Simulation summary

Crystal  Case  experiment  Method  Volume [Å³ per atom]
B1 sodium bromide  pressurized to 4 GPa  NaBr (Fm-3m) at ambient pressure: volume = 26.65 Å³/atom (305 K, diffraction)  PET-OMAD-S+D3(BJ) (machine-learned potential)  21.8